First-principles data

## rhombohedral intermetallic MgSnBi2 (space group R3m), V_Bi^0 (next to 3 Mg and 1 Sn), 28-site supercell, all Δμ = 0 relative to the elemental phases
PBE+D3(BJ) results
remark: doubtful: it includes the strain energy of another functional's geometry
energy of formation: 0.70 eV

## orthorhombic Co2Si(100) slab, 9.6 Å thick film
MACE-MPA-0 (machine-learned potential) results
surface energy per unit area: 2.35 J/m^2

## monoclinic GaAl5P2As4(010) slab (space group Cm), 6.0 Å thick film
HSE06@PBE results
CBM depth below vacuum: 4.74 eV

## orthorhombic aluminum antimonide (AlSb) (space group Cmc2_1), Te_Sb, 6.25% Te doping, +0.5% biaxial strain in the (11-20) plane
GGA-PBEsol results
calculated largest eigenvalue gap in the neighborhood of the Fermi level: 0.917 eV
calculated energy gap between occupied and unoccupied states: 0.000 eV
expt.: undoped AlSb (zincblende, F-43m): band gap 1.6 eV (0 K)

## zinc-blende CdSe (space group F-43m)
PET-MAD-S 1.6 (machine-learned potential) results
cell volume per atom: 28.9 A^3/atom
expt.: CdSe (P63mc): volume 28.05 Å³/atom (diffraction)

## In2AlAs3 (space group Cm), Hg substituting for Al, 1 in 5
GGA-PBEsol results
a: 7.293 Å
cell parameter along the b axis: 12.68 Å
lattice constant c: 4.223 Å
mean dopant–neighbour distance over the 4 closest atoms: 2.610 Å
change in average atomic volume: 1.212 %

## hexagonal LaCl3 (space group P63/m), neutral O interstitial, 24-atom cell, La-rich
rev-vdW-DF2 results
remark: doubtful: it includes the strain energy of another functional's geometry
energy of formation: 0.42 eV

## monoclinic RuPtGeSi (space group P2_1)
PET-OMat-S (machine-learned potential) results
remark: without LO-TO splitting
maximum zone-center phonon frequency (no LO-TO splitting): 325 cm^-1

## rhombohedral Ti2CN (space group R-3m), H_i^0, 28-site supercell, all Δμ = 0 relative to the elemental phases
r²SCAN results
remark: doubtful: it includes the strain energy of another functional's geometry
energy of formation: 1.78 eV

## monoclinic HfSSe (space group C2/m), 2D slab, 3L
PBE+D3(BJ) results
electron effective mass m*: 0.44 mₑ

## CuZnSTe (space group R3m), (11-20) surface, 3.8 Å film
r²SCAN results
DOS within ~0.2 eV of EF: 0.405 states/eV per atom

## trigonal vanadium sulfide (VS2) (space group P-3m1), 2D slab, 3L
GGA-PBEsol results
electron work function: 5.57 eV

## rucklidgeite (PbBi2Te4) (space group R-3m), 2D slab, 1 monolayer
rVV10 results
CBM depth below vacuum: 4.56 eV

## trigonal TaNbS3Se (space group P3m1)
rev-vdW-DF2 results
remark: doubtful
DOS within ~0.4 eV of EF: 0.667 states/eV per atom

## orthorhombic zinc tin oxide (ZnSn2O5) (space group Cmcm), (001) facet, 15.4 Å thick film
GGA-PBE results
CBM depth below vacuum: 5.72 eV

## chromium iodide (CrI3), 2D slab
HSE06 results
magnetization M: 0.75 Bohr magnetons per atom

## cubic ruthenium iron silicide (Ru2FeSi) (space group Fm-3m), Pd_Ru, sublattice concentration 1/16
GGA-PBE results
DOS within ~0.4 eV of EF: 0.664 states/eV per atom
near-EF spin polarization: 16.88 %
M_tot per cell: 32.74 μB
largest on-site spin moment: 3.059 μB

## PdSeO3 (space group P21/m)
rev-vdW-DF2 results
a: 3.882 Å
cell parameter along the b axis: 6.443 Å
lattice constant c: 6.057 Å
mass density: 5.140 g/cm3
mean nearest-neighbor separation: 1.810 Å
conventional unit cell angle β: 95.30 degrees
expt.: a = 3.888, b = 6.417, c = 6.105 Å (single crystal, 193 K, single-crystal X-ray diffraction, on the paper's own axes)

## tantalum vanadium carbide (Ta2VC3), slab cut parallel to the (001) plane, parent-cubic {110} orientation, thickness of about 14 Å, with replacement of the outermost tantalum by niobium
GGA-PBE results
DOS within ~0.2 eV of EF: 0.581 states/eV per atom

## alpha-cristobalite SiO2(100) slab (space group P4_32_12), 7.5 Å thick film
r²SCAN results
surface energy per unit area: 0.63 J/m^2
expt.: SiO2 (amorphous, fused silica): mean surface energy 0.3 J/m² (approximate, solid-vapour)

## hexagonal magnesium tin nitride (MgSnN2) (space group P-6m2), (11-20) facet, 3.7 Å thick film
GGA-PBE results
surface energy per unit area: 0.99 J/m^2

## tin platinum sulfide (SnPtS4), 2D slab
GGA-PBE results
ionisation energy: 6.10 eV

## tetragonal SnO, 2D slab, 2L
LDA results
CBM depth below vacuum: 3.75 eV
expt.: SnO (P4/nmm): electron affinity 3.8 eV (printed film about 4 nm thick, UPS)

## In2CTe (space group R3m)
GGA-PBEsol results
a: 3.938 Å
lattice constant c: 21.61 Å
mass density: 6.337 g/cm3
mean nearest-neighbor separation: 2.357 Å
closest atom–atom distance: 2.169 Å